defect chalcopyrite MnGa2Se4: calculated and measured properties

Bulk modulus. In the lab it is 44 GPa (low-pressure tetragonal phase, high-pressure X-ray diffraction). Calculations give 39 GPa with r2SCAN and 42 GPa with r2SCAN+rVV10.

Volume. Measurements give 24.76 Å³/atom (diffraction). Calculations give 25.4 Å³/atom with TPSS, 24.63 Å³/atom with r2SCAN+rVV10, 25.76 Å³/atom with MACE-MPA-0 (machine-learned potential), 25.59 Å³/atom with HSE06, 25.8 Å³/atom with PET-OMat-S (machine-learned potential), 23.25 Å³/atom with LDA, 24.42 Å³/atom with N12, 26.98 Å³/atom with B3LYP, 25.74 Å³/atom with PBE, 27.62 Å³/atom with vdW-DF2, 24.1 Å³/atom with PBEsol and 25.18 Å³/atom with r2SCAN.

Lattice constant c. Experiment gives 10.761 Å (defect chalcopyrite) and 10.76 Å (diffraction). Calculations give 10.81 Å with PBEsol, 10.85 Å with HSE06 and 10.85 Å with r2SCAN.

Highest zone-center phonon (calculated without LO-TO splitting). Measurements give 255.3 cm⁻¹ (single crystal, 295 K, polarised Raman). Calculations give 236 cm⁻¹ with B3LYP, 247 cm⁻¹ with r2SCAN, 230.7 cm⁻¹ with PET-OMat-S (machine-learned potential), 255 cm⁻¹ with LDA, 249.4 cm⁻¹ with HSE06, 245.1 cm⁻¹ with PBEsol and 252 cm⁻¹ with r2SCAN+rVV10.

Band gap. Experiment gives 2.67 eV (defective chalcopyrite, single crystal, 0 K, temperature-dependent optical absorption) and 2.5 eV (single crystal, 298 K, optical absorption edge). Calculations give 2.06 eV with r2SCAN, 1.24 eV with PBE, 1.97 eV with mBJ, 2.02 eV with PBEsol+DMFT, 0.63 eV with vdW-DF2, 1.38 eV with v2-sregTM, 0.64 eV with WC, 2.53 eV with B3LYP, 2.08 eV with r2SCAN+rVV10, 3.05 eV with GW (G₀W₀@r2SCAN), 2.70 eV with HSE06, 0.63 eV with PBEsol, 0.47 eV with N12 and 0.55 eV with LDA.

Lattice constant a. Experiment gives 5.677 Å (defect chalcopyrite) and 5.676 Å (diffraction). Calculations give 5.588 Å with PBEsol, 5.744 Å with HSE06 and 5.701 Å with r2SCAN.

Curie-Weiss temperature. In the lab it is -23 K (give or take 2, by magnetic susceptibility, on a powder). Calculations give -39 K with r2SCAN and -40 K with r2SCAN linear response.